{"formula": "cobalt silicide (Co3Si)", "sg": "P6_3/mmc", "case": "+3% uniaxial strain along [0001]", "xc": "HSE06", "average volume per atom [Å^3/atom]": 10}
{"formula": "BeAg2SiTe4", "sg": "I-42m", "xc": "r2SCAN", "average volume per atom [Å^3/atom]": 28}
{"formula": "Zr2HgAl", "sg": "Cmmm", "xc": "PET-OMat-S (machine-learned potential)", "average volume per atom [Å^3/atom]": 21}
{"formula": "tantalum chromium aluminum carbide (TaCr3Al2C2)", "sg": "P3m1", "xc": "r2SCAN", "average volume per atom [Å^3/atom]": 12}
{"formula": "magnesium molybdenum nitride (Mg4Mo2N)", "sg": "I4/mmm", "xc": "r2SCAN", "average volume per atom [Å^3/atom]": 17}
{"formula": "CaOF", "sg": "C2/m", "xc": "HSE06", "average volume per atom [Å^3/atom]": 13}
{"formula": "niobium silicide (Nb7Si)", "sg": "I4/mmm", "xc": "AM05", "average volume per atom [Å^3/atom]": 17}
{"formula": "Mn2AlB2 MAB phase", "sg": "Cmmm", "xc": "HSE06", "average volume per atom [Å^3/atom]": 9, "lab value": "volume = 9.35 Å³/atom (diffraction)"}
{"formula": "CdZn5Se4Te2", "sg": "P31m", "case": "-1.6% biaxial strain in the (0001) plane", "xc": "Stillinger-Weber (force field)", "average volume per atom [Å^3/atom]": 25}
{"formula": "CaPbSn2O6", "sg": "Pmm2", "case": "at 6 GPa", "xc": "r2SCAN", "average volume per atom [Å^3/atom]": 13}
{"formula": "VNiGe", "sg": "P-62m", "xc": "PBEsol", "average volume per atom [Å^3/atom]": 13}
{"formula": "Tl2CuCl2Br2", "sg": "I4/mmm", "case": "+1% biaxial strain in the (110) plane", "xc": "r2SCAN", "average volume per atom [Å^3/atom]": 28}
{"formula": "lithium zinc gallium oxide (LiZn2GaO4)", "sg": "I-42m", "xc": "OFR2", "average volume per atom [Å^3/atom]": 11}
{"formula": "KNaBeGeCl6", "sg": "R3", "xc": "PET-MAD-S 1.6+D3(BJ) (machine-learned potential)", "average volume per atom [Å^3/atom]": 27}
{"formula": "calcium hafnium titanium oxide (Ca2HfTiO6)", "sg": "I4/m", "xc": "PBEsol+U", "average volume per atom [Å^3/atom]": 12}
{"formula": "CdZn7S6Se2", "sg": "P3m1", "xc": "r2SCAN", "average volume per atom [Å^3/atom]": 21}
{"formula": "nickel aluminum germanide (NiAlGe)", "sg": "F-43m", "xc": "LDA", "average volume per atom [Å^3/atom]": 14}
{"formula": "yttrium gallium oxide (Y3GaO6)", "sg": "Cmc2_1", "case": "+1.6% uniaxial strain along [100]", "xc": "r2SCAN", "average volume per atom [Å^3/atom]": 13}
{"formula": "Mo3S4Te2", "sg": "P3m1", "xc": "r²SCAN+D3(BJ)", "average volume per atom [Å^3/atom]": 21}
{"formula": "Ta3VC2P2", "sg": "P-3m1", "xc": "HSE06", "average volume per atom [Å^3/atom]": 13}
{"formula": "C20H10N4S2", "sg": "P-1", "xc": "HSE06+D3(BJ)", "average volume per atom [Å^3/atom]": 11}
{"formula": "Hf5C4O", "sg": "Immm", "xc": "r2SCAN", "average volume per atom [Å^3/atom]": 12}
{"formula": "CuAlTe2", "sg": "I-42d", "case": "-0.8% uniaxial strain along [100]", "xc": "HSE06", "average volume per atom [Å^3/atom]": 28}
{"formula": "Ta2Co2GeSi", "sg": "Pmc2_1", "xc": "vdW-DF2", "average volume per atom [Å^3/atom]": 14}
{"formula": "Ag2CdGeSe3Te", "sg": "Cm", "case": "+0.5% uniaxial strain along [100]", "xc": "SOGGA", "average volume per atom [Å^3/atom]": 27}
{"formula": "HfSn2S4Se2", "sg": "P-3m1", "xc": "rev-vdW-DF2", "average volume per atom [Å^3/atom]": 24}
{"formula": "Mg-Pd-Ag-Au compound Mg2Pd5Ag3Au2", "sg": "Cm", "case": "at 2.5 GPa", "xc": "TM", "average volume per atom [Å^3/atom]": 16}
{"formula": "strontium palladium hydride (Sr2PdH4)", "sg": "I4/mmm", "xc": "PBEsol", "average volume per atom [Å^3/atom]": 14}
{"formula": "vanadium molybdenum oxide (V2MoO8)", "sg": "C2/m", "case": "at 2 GPa", "xc": "PET-OMAD-S (machine-learned potential)", "average volume per atom [Å^3/atom]": 12, "lab value": "V2MoO8 (Cmm2) at ambient pressure: volume = 13.18 Å³/atom (diffraction)"}
{"formula": "manganese indium tantalum oxide (Mn2InTaO6)", "sg": "R3", "xc": "PBEsol", "average volume per atom [Å^3/atom]": 12}
{"formula": "Hf4ZrSe8Te2", "sg": "P3m1", "xc": "rev-vdW-DF2", "average volume per atom [Å^3/atom]": 26}
{"formula": "Mn2V3AlS8", "sg": "R-3m", "xc": "PBEsol", "average volume per atom [Å^3/atom]": 17}